Calculated properties

Calculations on K3FrCl4 (space group No. 65) with DFT-PBEsol (remark: without LO-TO splitting) yield a highest optical phonon frequency at Γ of 160 cm-1. With rVV10, we obtain for ordered Sn0.25Ge0.75Se0.75Te0.25 (space group No. 6) ((001) in-plane biaxial strain of -1.6%) (remark: without LO-TO splitting) a highest optical phonon frequency at Γ of 204 cm-1. With PET-MAD-S 1.6 (machine-learned potential), we obtain for CdBeRb2As2 (space group No. 115) (remark: without LO-TO splitting) a highest optical phonon frequency at Γ of 349 cm-1. Calculations on β-W ((001) in-plane biaxial strain of +0.75%) with DFT-PBEsol (remark: without LO-TO splitting) yield a highest optical phonon frequency at Γ of 253 cm-1. With DFT-PBEsol, we obtain for ZnMoO4 (space group C2/c) (remark: without LO-TO splitting) a highest optical phonon frequency at Γ of 867 cm-1. When ZnMoO4 (P2/c) is measured, the highest zone-centre phonon is 878 cm⁻¹ (powder, FT-Raman). Calculations on ordered Hf0.5Ti0.5SeTe (space group No. 164) (+0.5% uniaxial deformation along [11-20]) with HSE06+D3(BJ) (remark: without LO-TO splitting) yield a highest optical phonon frequency at Γ of 308 cm-1. With DFT-r2SCAN, we obtain for Hf3W2 (space group R-3m) (remark: without LO-TO splitting) a highest optical phonon frequency at Γ of 192 cm-1. Calculations on ordered AlAs0.8Sb0.2 (space group No. 82) with DFT-r2SCAN (remark: without LO-TO splitting) yield a highest optical phonon frequency at Γ of 350 cm-1. Calculations on ordered PbS0.25Se0.5Te0.25 (space group No. 160) (biaxially strained by +3% in the (11-20) plane, cell otherwise fixed) with DFT-r2SCAN (remark: without LO-TO splitting) yield a highest optical phonon frequency at Γ of 197 cm-1. Calculations on Li2MgSiSSe3 (space group No. 8) with DFT-PBEsol (remark: without LO-TO splitting) yield a highest optical phonon frequency at Γ of 486 cm-1. With DFT-HSE06, we obtain for TaNb2Mn3 (space group P4/mmm) (remark: without LO-TO splitting) a highest optical phonon frequency at Γ of 332 cm-1. With DFT-r2SCAN, we obtain for PdVTi2 (space group No. 131) (remark: without LO-TO splitting) a highest optical phonon frequency at Γ of 328 cm-1. Calculations on ZnLaGe (space group No. 74) with MACE-MPA-0 (machine-learned potential) (remark: without LO-TO splitting) yield a highest optical phonon frequency at Γ of 210 cm-1. Calculations on AgYSe2 (space group No. 164) with PET-OMat-S+D3(BJ) (machine-learned potential) (remark: without LO-TO splitting) yield a highest optical phonon frequency at Γ of 211 cm-1. Calculations on WPt2Cu (space group P4/mmm) (-1.5% biaxial strain in the (100) plane) with DFT-HSE06 (remark: without LO-TO splitting) yield a highest optical phonon frequency at Γ of 228 cm-1. Calculations on AuPt5 (space group No. 123) ((001) in-plane biaxial strain of +2.4%) with EAM (force field) (remark: without LO-TO splitting) yield a highest optical phonon frequency at Γ of 145 cm-1. Calculations on AuLaO2 (space group No. 194) with DFT-r2SCAN (remark: without LO-TO splitting) yield a highest optical phonon frequency at Γ of 655 cm-1. Calculations on Pd5Li (space group Cmmm) with SevenNet-l3i5 (machine-learned potential) (remark: without LO-TO splitting) yield a highest optical phonon frequency at Γ of 317 cm-1. With DFT-HSE06, we obtain for AlCu4Sc (space group No. 216) (remark: without LO-TO splitting) a highest optical phonon frequency at Γ of 325 cm-1. With DFT-r2SCAN, we obtain for ZrS2 (space group No. 61) (remark: without LO-TO splitting) a highest optical phonon frequency at Γ of 401 cm-1. When ZrS2 (1T trigonal (phase I), P-3m1) is measured, the highest zone-centre phonon is 332.7 cm⁻¹ (powder, Raman scattering). Calculations on ordered Mg0.2Cd0.4Hg0.4S (space group No. 160) with PET-OMat-S (machine-learned potential) (remark: without LO-TO splitting) yield a highest optical phonon frequency at Γ of 342 cm-1. With GFN1-xTB (tight binding), we obtain for ordered GaP0.4As0.6 (space group No. 44) (remark: without LO-TO splitting) a highest optical phonon frequency at Γ of 325 cm-1. With SevenNet-l3i5 (machine-learned potential), we obtain for PbNa2GeSe4 (space group No. 8) (biaxially strained by +2.25% in the (010) plane, cell otherwise fixed) (remark: without LO-TO splitting) a highest optical phonon frequency at Γ of 256 cm-1. With DFT-r2SCAN, we obtain for Al2TiSr3O9 (space group No. 164) ((0001) in-plane biaxial strain of +0.5%) (remark: without LO-TO splitting) a highest optical phonon frequency at Γ of 751 cm-1.